DFT results

formula & symmetry & system & theory & remark & result & measured \\
\hline
Y4Ir3Au & P4/mmm & at 3 GPa & vdW-DF & doubtful & density of states within about 0.2 eV of the Fermi level 0.441 states/eV per atom & - \\
Au2 Sn1 Te3 & Cmc2_1 & - & PET-MAD-S 1.6 (machine-learned potential) & - & volume 32.7 Å³/atom & - \\
Hg2SO4 (mercurous sulphate) & P2/c & - & rev-vdW-DF2 & - & volume 17.0 Å³/atom & volume 16.59 Å³/atom (295 K, diffraction) \\
Mo9 Sc1 Y2 & R-3m & - & DFT (PBEsol) & - & formation energy 0.21 eV/atom & - \\
Au1 K1 O8 S2 & P-1 & - & PBE0 & - & computed smallest direct gap 4.408 eV; median energy of the optical transitions 11.36 eV & - \\
SnSe (tin(II) selenide) & I4/m & (001) biaxial strain, ε = +0.8% & r2SCAN meta-GGA & - & mean electron effective mass 0.50 m_e & - \\
FeSi-type chromium monosilicide & - & (110) biaxial strain, ε = +3% & DFT (PBEsol) & - & volume 12.2 Å³/atom & unstrained CrSi (P213): volume 12.33 Å³/atom (diffraction) \\
metacinnabar (mercuric sulfide) & - & - & PET-OMAD-S (machine-learned potential) & - & formation energy -0.19 eV/atom & formation enthalpy -53.6 kJ/mol (metacinnabar, 298 K) \\
Mg8 S1 Se7 & P3m1 & - & r2SCAN meta-GGA & - & volume 25.7 Å³/atom & - \\
Br4 Ge1 Pb1 & P2/m & - & HSE06 hybrid DFT & - & computed smallest direct gap 3.107 eV; hole mass (harmonic mean over directions) 0.997 m_e & - \\
CrMn2Fe & Fm-3m & - & DFT (PBEsol) & doubtful & net magnetic moment 0.99 μB/atom & - \\
Ca2PdPt5Al4 & Cmmm & - & r2SCAN meta-GGA & - & formation energy -1.09 eV/atom & - \\
Ta3 W13 & Amm2 & P = 2.5 GPa & r2SCAN meta-GGA & - & density of states within about 0.4 eV of the Fermi level 0.361 states/eV per atom & - \\
Mo1 W5 & C2/m & (100) biaxial strain, ε = +1.2% & DFT (PBEsol) & - & density of states within about 0.2 eV of the Fermi level 0.493 states/eV per atom; energy relative to the unstrained cell 7.691 meV/atom; mean in-plane stress, positive in tension 6.745 GPa & - \\
TaMo8 & I4/mmm & +0.5% biaxial strain in the (100) plane & optPBE-vdW & - & density of states within about 0.2 eV of the Fermi level 0.581 states/eV per atom; energy relative to the unstrained cell 1.080 meV/atom; mean in-plane stress, positive in tension 2.361 GPa & - \\
Bi1 Hg2 O6 Sb1 & R-3 & - & r2SCAN meta-GGA & - & median energy of the optical transitions 6.036 eV & - \\